Simulation summary

RaSe2 in C2/c (in the RaS2 lattice) was studied in DFT-PBEsol, where its ω_max(Γ) of the simulation cell equals 227.4 cm-1.
Within GLLB-SC, ZnHgCd2S4 in P-4m2 (in the Cd2HgZnSe4 lattice) is found to have a calculated bandgap of 1.34 eV.
Within DFT-HSE06, Al3Ga2InP6 in P3m1 is found to have a compression modulus of 85 GPa.
Within DFT-PBEsol, SnCuSbTe in R3m is found to have a cell volume per atom of 29.3 Å3/atom.
GaCuMg4 in I422 was studied in PET-OMat-S (machine-learned potential), where its formation energy from the elements equals -0.12 eV per atom.
B1 calcium telluride (at 1.5 gigapascals) was studied in DFT-PBEsol, where its cell volume per atom equals 30.2 Å3/atom. As measured, CaTe (Fm-3m) at ambient pressure has a volume of 31.93 Å³/atom (diffraction).
Within DFT-r2SCAN, tetragonal silicon disulfide (+1.6% equibiaxial strain in (100)) is found to have a cell volume per atom of 22.8 Å3/atom. As measured, unstrained SiS2 (I-42d) has a volume of 21.34 Å³/atom (diffraction).
Within DFT-PBEsol, AlNb2Ta in P4/mmm is found to have a density of states within about 0.2 eV of the Fermi energy of 0.620 states/eV per atom, a shear modulus (VRH average) of 72.08 GPa, a Young's modulus (Voigt–Reuss–Hill average) of 190.1 GPa, an elastic constant C11 of 255.1 GPa, an elastic constant C12 of 148.5 GPa and an elastic constant C13 of 124.7 GPa.
PbHgCu2S4 in I-42m (at 3 gigapascals) was studied in DFT-HSE06, where its cell volume per atom equals 21.3 Å3/atom.
Within HSE06+BSE, K2SbO3F in I4mm is found to have a binding energy E_bind of the lowest momentum-direct exciton of 0.914 eV and a spectral position of the lowest-energy bright exciton of 2.495 eV.
Within HSE12s, ScAg2F5 in Immm (at 6 gigapascals) is found to have a calculated E_g^dir of 3.896 eV.
stannite CdCu2SiTe4 in I-42m (+0.5% equibiaxial strain in (001)) was studied in DFT-PBEsol, where its cell volume per atom equals 27.4 Å3/atom.
Within rVV10, NS in P21/c (at 6 GPa) (remark: doubtful: a label or description may not fit the structure that was computed) is found to have a lowest zone-centre optic mode frequency (negative when imaginary) of 129.4 cm-1.
Within DFT-HSE06, RuHfY4 in P4/mmm is found to have a cell volume per atom of 27.5 Å3/atom.
Within DFT-r2SCAN, Ga3InAu4Hf4 in P-43m (at 4 gigapascals) (remark: without LO-TO splitting) is found to have a highest phonon wavenumber at q = 0 (without LO–TO splitting) of 204 cm-1.
Within MS2, Pt2Zr2Sr in I4/mmm (remark: doubtful: it includes the strain energy of another functional's geometry) is found to have a formation energy from the elements of -0.75 eV per atom.
PbCoFeTa in F-43m was studied in DFT-HSE06, where its calculated bandgap equals 0.00 eV.
Within SevenNet-l3i5 (machine-learned potential), lithium hexafluoroplumbate in P-31m (remark: without LO-TO splitting) is found to have a highest phonon wavenumber at q = 0 (without LO–TO splitting) of 489 cm-1.
Within GW (G₀W₀@PBEsol), 2H-tungsten diselenide is found to have a calculated bandgap of 1.32 eV. Experimentally, it has a band gap of 1.2 eV (layer-type).
Within DFT-PBEsol, ZnCu3V2 in P4/mmm is found to have a compression modulus of 169 GPa.
Within DFT-HSE06, Cs2LiCdF6 in I4/mmm (remark: doubtful: it relaxed to a cell whose proportions differ from the given one's by over 8%) is found to have a cell volume per atom of 17.6 Å3/atom.
HfSi2GeO8 in Cmm2 was studied in SevenNet-l3i5 (machine-learned potential), where its lowest zone-centre optic mode frequency (negative when imaginary) equals 110.3 cm-1.
Y3H3I2ClBr3 in Cm (on the lattice of Ac3H3I2ClBr3) was studied in rVV10 (remark: without LO-TO splitting), where its highest phonon wavenumber at q = 0 (without LO–TO splitting) equals 1067 cm-1.
Ga2CuAuO4 in P-6m2 (at 16 gigapascals) was studied in DD-r²SCANH, where its calculated bandgap equals 1.99 eV.
Ga3AlSe4F4 in P3m1 was studied in vdW-DF3-opt2, where its m_e* equals 0.22 m_e.
Within DFT (LDA), ordered In0.8Ga0.2Sb in Imm2 ((001) plane strained biaxially by +2.4%, remaining dimensions unchanged) is found to have a total energy per atom referenced to zero strain of 11.65 meV atom⁻¹ and an average in-plane stress (σ_xx + σ_yy)/2 (tensile > 0) of 2.272 GPa.
Within DFT-PBEsol, TiPdNiSn in F-43m is found to have a lowest zone-centre optic mode frequency (negative when imaginary) of 87.91 cm-1.
Lu2Ac2Te3S3 in Cm was studied in PET-MAD-S 1.6 (machine-learned potential), where its compression modulus equals 53 GPa.
Within DFT-r2SCAN, γ-magnesium hydride in Pbcn (relaxed from Pca21) is found to have a cell volume per atom of 9.8 Å3/atom. Measurements on MgH2 (P42/mnm) find a volume of 10.27 Å³/atom (diffraction).
Within DFT-PBEsol, Ga2BaSb in P4mm is found to have a lowest zone-centre optic mode frequency (negative when imaginary) of 66.61 cm-1.
Nb2Sr2S7 in Cmc2_1 was studied in MACE-MPA-0 (machine-learned potential) (remark: doubtful: it relaxed to a cell whose proportions differ from the given one's by over 8%), where its shear modulus (VRH average) equals 13.74 GPa, its Young's modulus (Voigt–Reuss–Hill average) equals 37.22 GPa, its Hill-averaged Poisson ratio equals 0.354, its aggregate compressional wave velocity V_P equals 4.152 km/s, its aggregate shear-wave velocity V_S equals 1.974 km/s and its elastic Debye temperature θ_D equals 225.9 K.
AlPd2Ca in Pmmn was studied in DFT-HSE06 (remark: doubtful: it includes the strain energy of another functional's geometry), where its formation energy from the elements equals -0.90 eV per atom.